Calculated properties

Task: estimate the HSE result for Ca3AlN3 (P4/mmm).
Answer: V/N 16 A^3/atom

Task: estimate the MACE-MPA-0 (machine-learned potential) result for BiSbIn2O6 (Pmn2_1).
Answer: V/N 14 A^3/atom

Task: estimate the r²SCAN-L result for BaMgIn3 (I-4m2) (+1% biaxial strain in the (001) plane).
Answer: V/N 30 A^3/atom

Q: What does GGA-PBEsol give for Al3InS4Se2 (Cm)?
A: The V/N is 25 A^3/atom.

Task: estimate the N12 result for CuTlI4 (I-4) (remark: doubtful: it relaxed to a cell whose proportions differ from the given one's by over 8%).
Answer: V/N 51 A^3/atom

Q: What does PET-MAD-S 1.6 (machine-learned potential) give for Al3PAsSb (P3m1)?
A: The V/N is 24 A^3/atom.

Q: What does GGA-PBEsol give for SnFe3Ge2 (P6/mmm) (-0.5% uniaxial strain along [11-20])?
A: The V/N is 15 A^3/atom.

Q: What does r²SCAN give for Hg2SnGeSb4 (I-4)?
A: The V/N is 33 A^3/atom.

Q: What does WC give for Y3Au2Ag (P4/mmm)?
A: The V/N is 23 A^3/atom.

Task: estimate the HSE result for IrCo (Fddd).
Answer: V/N 13 A^3/atom

Task: estimate the HSE result for Y2Co2Ga (Immm).
Answer: V/N 18 A^3/atom

Task: estimate the PET-OMAD-S (machine-learned potential) result for InAuSb2 (Cmmm).
Answer: V/N 26 A^3/atom

Experimentally, BaSi2 (P-3m1) at ambient pressure has a volume of 25.20 Å³/atom (diffraction).
Task: estimate the r²SCAN result for trigonal BaSi2 (at 4 GPa).
Answer: V/N 24 A^3/atom

Q: What does GGA-PBEsol give for Ca2CN2I2 (C2/m)?
A: The V/N is 25 A^3/atom.

Experiment gives unstrained ZrB2 (P6/mmm) a volume of 10.18 Å³/atom (diffraction).
Task: estimate the r²SCAN result for AlB2-type ZrB2 (-1% biaxial strain in the (10-10) plane).
Answer: V/N 10 A^3/atom

Task: estimate the rev-vdW-DF2 result for ScCu2AlO4 (P-3m1).
Answer: V/N 11 A^3/atom